DFT results

| Crystal | Space group | System | Functional | Remark | Result | experiment |
|---|---|---|---|---|---|---|
| orthorhombic Nb1 P2 Ta1 | Imm2, no. 44 | - | revPBE | - | formation energy -1.0 eV per atom | - |
| orthorhombic Cd1 F4 Mg1 | Cmmm, no. 65 | +3% (010) biaxial strain | PET-OMAD-S (machine-learned potential) | - | energy relative to the unstrained cell 16.28 meV/atom; mean in-plane stress, positive in tension 6.224 GPa | - |
| V2W3C2N3 | Pm | -1.5% biaxial strain in the (001) plane | LDA | - | volume 9 Å³ per atom | - |
| tetragonal Co1 Cu2 | I4/mmm, no. 139 | - | PBE | - | net magnetic moment 0.5 μB per atom | - |
| trigonal Ge2 In1 Sc1 Te5 | P3m1, no. 156 | -0.5% (0001) biaxial strain | PBE | - | theoretical band gap 0.0 eV | - |
| trigonal Ge4 Si1 Sn3 | P3m1, no. 156 | +2% strain applied along the [0001] axis | r²SCAN+rVV10 | - | density of states within about 0.2 eV of the Fermi level 0.172 states/eV per atom | - |
| tetragonal LaVO4 | I41/amd | +1% biaxial strain in the (100) plane | PET-OMat-S (machine-learned potential) | - | volume 16 Å³ per atom | unstrained LaVO4 (P21/c): volume 13.91 Å³/atom (diffraction) |
| monoclinic Cd1 Mg1 O8 Zn6 | Cm, no. 8 | +0.5% (001) biaxial strain | LDA | - | mean electron effective mass 0.16 electron masses | - |
| orthorhombic Fe1 Li1 O6 Zr2 | Amm2, no. 38 | - | PBEsol | not the ground state | largest spin moment on one atom 3.521 μB | - |
| tetragonal Co3 Fe4 Mn1 | P4/mmm, no. 123 | - | AM05 | - | density of states within about 0.2 eV of the Fermi level 0.962 states/eV per atom; spin polarisation near the Fermi level -8.20 %; largest spin moment on one atom 2.672 μB | - |
| monoclinic Al3 O6 Sc1 | Pm, no. 6 | with the lattice vectors of GaAl₃O₆ | PBEsol | - | theoretical smallest direct gap 3.301 eV | - |
| HfNbSnO6 | Imm2 | - | PBE | - | theoretical band gap 0.0 eV | - |
| MgCd2SnO4 | Amm2 | - | HSE06@PBE | - | theoretical smallest direct gap 1.474 eV | - |
| CdZn5S3Se3 | Cm | +3% biaxial strain in the (100) plane | PW91 | - | hole mass (harmonic mean over directions) 0.370 m_e | - |
| orthorhombic Mo3 S8 Zr1 | Pmm2, no. 25 | +2.4% (010) biaxial strain | PBE+D3(BJ) | - | energy relative to the unstrained cell 14.66 meV/atom; mean in-plane stress, positive in tension 5.376 GPa | - |
| trigonal Mo1 S1 Se1 | P3̄m1, no. 164 | -4.5% (0001) biaxial strain | rev-vdW-DF2 | without LO-TO splitting | highest zone-center phonon frequency 445 cm⁻¹ | Mo1 S1 Se1 (Janus 2H-type monolayer, P3m1): highest zone-centre phonon 444 cm⁻¹ (monolayer, 10 K, Raman) |
| ideal beta-cristobalite GeO2 | Fd-3m | +1% biaxial strain in the (110) plane | AM05 | - | energy relative to the unstrained cell 2.109 meV/atom; mean in-plane stress, positive in tension 1.583 GPa | - |
| hexagonal-diamond germanium | P6₃/mmc, no. 194 | -0.5% strain applied along the [112̄0] axis | Tersoff (force field) | - | volume 23 Å³ per atom | unstrained Ge (Fd-3m): volume 22.64 Å³/atom (298 K, diffraction) |
| trigonal hafnium diselenide | P3̄m1, no. 164 | with the lattice vectors of HfS₂ | r²SCAN+rVV10 | - | theoretical smallest direct gap 1.436 eV | unstrained HfSe2 (1T, P-3m1): smallest direct gap 2.02 eV (reflectivity) |
| orthorhombic Mo1 Nb1 O5 | Amm2, no. 38 | - | PBEsol | - | volume 13 Å³ per atom | - |
| cubic Li1 Pt7 | Fm3̄m, no. 225 | +0.8% strain applied along the [110] axis | GFN1-xTB (tight binding) | - | energy relative to the unstrained cell 0.431 meV/atom; uniaxial stress, positive in tension 0.797 GPa | - |
| tungsten disulphide | - | two-dimensional structure | BLYP | - | theoretical smallest direct gap 1.582 eV | - |
| monoclinic Ba1 Co2 Mn2 O8 | C2/m, no. 12 | - | PBE+U | - | volume 11 Å³ per atom | - |
| CuAuClI | Pmm2 | on the lattice of NaAuClI | PBE+D3(BJ) | doubtful: the gap is so narrow that the bands may be inverted | hole mass (harmonic mean over directions) 1.808 m_e | - |